When Zn3Hg3Se5Te (space group P3m1) is calculated with r2SCAN+SOC, the mean atomic volume is 26.8 Å³ per atom. In the lab, VSi2 (P6422) shows a volume of 12.82 Å³/atom (diffraction). We ran vdW-DF2 on VSi2 (space group Fddd) and found that its mean atomic volume is 13.6 Å³ per atom. We ran r2SCAN meta-GGA on MnAu7 (space group I4/mmm) and found that its mean atomic volume is 17.3 Å³ per atom. When V2IrRh5 (space group I4/mmm) is calculated with PET-OMAD-S (machine-learned potential), the mean atomic volume is 13.3 Å³ per atom. When Hf2ZrTi3Nb3Pd3 (space group Cmm2) is calculated with HSE06 hybrid DFT, the mean atomic volume is 17.7 Å³ per atom. When Hf4Nb3 (space group I4/mmm) is calculated with PET-OMat-S (machine-learned potential), the mean atomic volume is 20.5 Å³ per atom. We ran DFT (PBEsol) on SrMgNiGa (space group R3m) and found that its mean atomic volume is 22.7 Å³ per atom. We ran HSE12s on Ta2NbAsB2 (space group Amm2) and found that its mean atomic volume is 14.0 Å³ per atom. When NaLi2O3 (space group R32) is calculated with r2SCAN+D3(BJ)-ATM, the mean atomic volume is 9.9 Å³ per atom. When InGa2As2P (space group Cm) is calculated with r2SCAN meta-GGA, the mean atomic volume is 23.8 Å³ per atom. We ran r2SCAN meta-GGA on HgZn3Se2Te2 (space group Pm) and found that its mean atomic volume is 27.2 Å³ per atom. When Ni10SnGe (space group C2/m) is calculated with SevenNet-0 (machine-learned potential), the mean atomic volume is 11.7 Å³ per atom. We ran DFT (PBEsol) on NiSc2O (space group R3m) and found that its mean atomic volume is 13.5 Å³ per atom. We ran HSE06 hybrid DFT on Ca3In2Ge (space group Cmmm) and found that its mean atomic volume is 27.3 Å³ per atom. We ran MACE-MPA-0 (machine-learned potential) on In2Ga3AsBi4 (space group R3m) and found that its mean atomic volume is 33.5 Å³ per atom. We ran HSE06 hybrid DFT on BaO (space group P42/mnm) and found that its mean atomic volume is 27.1 Å³ per atom. We ran DFT (PBEsol) on Ca2NF (space group R-3m) and found that its mean atomic volume is 15.1 Å³ per atom. When AgInGeS4 (space group I-4) is calculated with MS-B86bl, the mean atomic volume is 25.7 Å³ per atom. We ran PBEsol+D3(BJ)-ATM on InO (space group I4/mmm) and found that its mean atomic volume is 17.8 Å³ per atom. When CsZnBiF6 (space group P312) (-0.5% biaxial strain in the (10-10) plane) is calculated with r2SCAN meta-GGA, the mean atomic volume is 20.9 Å³ per atom. We ran r2SCAN meta-GGA on Hf4RhAu (space group P4/mmm) and found that its mean atomic volume is 19.5 Å³ per atom. When GaAlB2P4 (space group Pm) (-0.8% biaxial strain in the (100) plane) is calculated with PBE0, the mean atomic volume is 15.6 Å³ per atom. We ran rVV10 on GdHBr2 (space group P63/mmc) and found that its mean atomic volume is 22.9 Å³ per atom. When Sn3S5Te (space group P31m) is calculated with rVV10, the mean atomic volume is 25.4 Å³ per atom. When InAl4AsSb4 (space group R3m) (+0.75% uniaxial strain along [11-20]) is calculated with CHGNet 0.3.0 (machine-learned potential), the mean atomic volume is 29.5 Å³ per atom. We ran r2SCAN meta-GGA on LaZnIn2 (space group P4/mmm) and found that its mean atomic volume is 25.3 Å³ per atom. We ran DFT (PBEsol) on Nb2PdSi2 (space group Immm) (-1.5% uniaxial strain along [100]) and found that its mean atomic volume is 14.9 Å³ per atom. When In3BN3P (space group P3m1) (+2% biaxial strain in the (11-20) plane) is calculated with HSE06 hybrid DFT, the mean atomic volume is 15.1 Å³ per atom. We ran r2SCAN meta-GGA on SrAuSi (space group P-6m2) and found that its mean atomic volume is 24.5 Å³ per atom. We ran SCAN+rVV10 on CsKGa2Pb2 (space group P4mm) and found that its mean atomic volume is 33.8 Å³ per atom. We ran HSE06 hybrid DFT on CuGa3As2Se2 (space group P-4m2) (at 1.5 GPa) and found that its mean atomic volume is 22.1 Å³ per atom. When InGaB2N4 (space group I-42m) (+0.8% biaxial strain in the (110) plane) is calculated with r2SCAN meta-GGA, the mean atomic volume is 9.3 Å³ per atom.